DFT results

Hf2Ti2CN3 (R3m) by PET-OMat-S (machine-learned potential) => bulk elastic modulus 250 GPa
ordered Ga0.5Al0.5P (No. 160), neutral phosphorus vacancy (V_P) (next to 1 Al and 3 Ga), cell size N_atoms = 28 by rSCAN => total spin magnetic moment of the cell 1 μB, maximum atom-resolved spin moment 0.089 μB
ordered Mg0.25Zn0.75O (No. 156) by DFT (r2SCAN) => lattice parameter a 3.251 angstrom, unit cell dimension c 20.73 angstrom
In2AlPAs2 (Cm) by DFT (PBEsol) => calculated largest Eg near the Fermi energy 0.537 eV, calculated gap between the highest occupied and lowest unoccupied levels 0.537 eV
Mo3CrN4 (No. 187), substitutional carbon on the nitrogen site (C_N) (next to 6 Mo), 1/16 substitution by DFT (PBEsol) (remark: doubtful) => density of states within about 0.4 eV of the Fermi energy 0.536 states/eV per atom
ordered Mg0.5Zn0.5Te0.625Se0.375 (No. 6) by HSE06@PBE => calculated bandgap 1.96 eV
zircon-type ScAsO4 (No. 141) by SevenNet-0+D3(BJ) (machine-learned potential) => volume 11.7 A^3/atom
CuI (No. 156) by PET-OMAD-S+D3(BJ) (machine-learned potential) => volume 23.5 A^3/atom [experiment: CuI (F-43m): volume = 27.74 Å³/atom (diffraction)]
NiSbSe (No. 198), neutral nickel-on-selenium antisite (Ni_Se), 24-atom host supercell, chemical potentials taken from the elemental phases by PET-OMat-S (machine-learned potential) => ΔEf 1.72 eV
rock-salt NaBr (Fm-3m), S substituting for Br, 1 in 16 by optB88-vdW => total spin magnetic moment of the cell 1 μB, maximum atom-resolved spin moment 0.788 μB
Ge2SiN4 (Cc), neutral Ge interstitial, 28-atom cell by HSE06@PBE => calculated largest Eg near the Fermi energy 1.766 eV, calculated gap between the highest occupied and lowest unoccupied levels 1.766 eV
InAl2N3 (P3m1), (11-20) surface, 4.9 Å film by PBE+D3 => calculated bandgap 0.78 eV
rubidium silver fluoride (RbAgF3) (I4/mcm, #140), Rb-site K, 1 in every 6 substituted by DFT (PBEsol) => ΔE_sub 0.11 eV
LuCu5 (No. 216), neutral lutetium vacancy (V_Lu), cell size N_atoms = 24 by r²SCAN+SOC => density of states within about 0.4 eV of the Fermi energy 0.434 states/eV per atom
NbWS4 (No. 51) by rev-vdW-DF2 => volume 18.7 A^3/atom
α-Cr by DFT (PBE) (remark: doubtful) => volume 11.5 A^3/atom [experiment: volume = 11.99 Å³/atom (diffraction)]
CuAu-ordered GaAs0.5P0.5 by GLLB-SC => calculated bandgap 1.94 eV [experiment: GaAs0.5P0.5 (alloy, F-43m): band gap = 2.05 eV]
TiNbO4 (F222) by PBEsol+U => net magnetization 0.12 Bohr magnetons per atom
CuSe2 (Pnnm), (100) surface, 9.9 Å film by DFT (PBEsol) => density of states within about 0.2 eV of the Fermi energy 0.583 states/eV per atom
ordered Ge0.5Si0.5O2 (No. 20) by DFT (PBE) => volume 15.3 A^3/atom
(010)-oriented CdIn surface (No. 65), 4.7 Å slab by DFT (PBE) => surface energy σ 0.42 J/m2
6H-ZnS by DFT (PBE) => E_form -0.80 eV per atom [experiment: ZnS (F-43m): formation enthalpy = -205.98 kJ/mol (298 K, more stable of two crystalline forms)]
(010)-oriented Nb2O5 surface (No. 59), 6.4 Å slab by DFT (r2SCAN) => calculated smallest direct gap 3.221 eV [experiment: bulk Nb2O5 (orthorhombic, Pbam): band gap = 3.5 eV]
Ti6TaVC4 (No. 8), substitutional tungsten on the titanium site (W_Ti) (site 4 of 4), 1/12 substitution by PET-OMat-S (machine-learned potential) => ΔE_sub 0.66 eV